Calculated properties

crystal  space group  system  method  remark  result  expt.
HfZrCl8  P2, no. 3  -  PBE+D3(BJ)  -  density 3.344 g/cm³; mean distance to the nearest neighbour 2.386 Å; lattice constant a 6.195 Å; lattice constant b 7.403 Å; lattice constant c 6.322 Å; β of the conventional cell 108.6 °  -
titanium nitride  -  -  r2SCAN+rVV10  -  formation energy -2.1 eV per atom  formation enthalpy -336.2 kJ/mol (B1, 298 K)
wurtzite magnesium oxide  -  in the ZnO lattice  PBE+D3  -  shear modulus (Hill average) 43.65 GPa; Young's modulus (Hill average) 117.2 GPa; elastic constant C11 189.6 GPa; elastic constant C12 106.2 GPa; elastic constant C13 90.57 GPa  unstrained MgO (Fm-3m): shear modulus 130.2 GPa (experimental value quoted from Sinogeikin and Bass); unstrained MgO (cubic, Fm-3m): Young's modulus 320 GPa
WMoS2Se2  -  nanosheet, uniaxial strain of +0.8% parallel to the shortest primitive vector  GFN1-xTB (tight binding)  -  lowest optical phonon at the zone centre (negative if imaginary) 97.30 cm⁻¹  -
BiI3  -  sheet  DFT-HSE06  -  calculated smallest direct gap 3.446 eV  -
TaSiC2  P3m1, no. 156  -  AM05  -  density of states within about 0.4 eV of the Fermi level 0.283 states/eV per atom  -
PbMgSSe  Pm, no. 6  -  rev-vdW-DF2  doubtful  longest distance from Mg to its first shell of neighbours 3.068 Å  -
Ca4NiMoO8  Cmmm, no. 65  -  PBE+U  -  formation energy -2.7 eV per atom  -
MgCdZn2O4  Amm2  -1.2% biaxial strain in the (001) plane  PBEsol+D3  -  electron effective mass 0.18 electron masses  -
m-hafnium oxide  -  -  RPBE  doubtful: it includes the strain energy of another functional's geometry  energy relative to the Pca21 structure -32.47 meV/atom  -
Hf6TaNbC8  C2/m, no. 12  biaxially strained by -3% in the (001) plane  SevenNet-0 (machine-learned potential)  -  energy relative to the unstrained cell 31.91 meV/atom; mean in-plane stress, positive in tension -14.32 GPa  -
Cs3Ag2Cl5  P4/mmm, no. 123  -  DFT (LDA)  -  calculated smallest direct gap 2.088 eV  -
cubic aluminum phosphide  -  -  DFT-PBE  -  Poisson's ratio (Hill average) 0.260; Vickers hardness (empirical estimate) 7.126 GPa; longitudinal speed of sound in a polycrystal 7.939 km/s; transverse speed of sound in a polycrystal 4.524 km/s; elastic Debye temperature 543.7 K  microindentation hardness 5.5 GPa, Debye temperature 687 K (300 K)
Mg4MoN4  P-43m, no. 215  -  PET-OMat-S (machine-learned potential)  -  bulk modulus 129 GPa  -
Mg2Zn2S3Se  P3m1  +0.8% biaxial strain in the (10-10) plane  HSE06@PBE  -  calculated band gap 2.9 eV  -
HfNbB4  P6/mmm, no. 191  -  DFT-r2SCAN  -  formation energy -0.9 eV per atom  -